AuNaTe (P6_3/mmc) by PBEsol -> volume 26.1 Å³ per atom [experiment: volume 25.54 Å³/atom (diffraction)]
CuPt-ordered InGaP2 (R3m), +2% biaxial strain in the (0001) plane by PET-OMAD-S (machine-learned potential) -> volume 23.4 Å³ per atom